Simulation summary

PdAuSn8 in C222, (010)-oriented surface, 5.8 Å film by PBEsol => surface formation energy 0.39 J m-2
Ta5MoC6 in C2/m by r2SCAN => density of electronic states g(E) within roughly 0.4 eV on either side of the Fermi level 0.329 states/eV per atom
ZnO (zinc monoxide) by PBEsol+D3(BJ) => volume 11.6 A^3/atom; vs experimental value: volume 11.90 Å³/atom (293 K, diffraction)
CoCuGeSi in Pmn21 by SevenNet-0 (machine-learned potential) (remark: without LO-TO splitting) => highest phonon wavenumber at q = 0 (without LO–TO splitting) 317 cm-1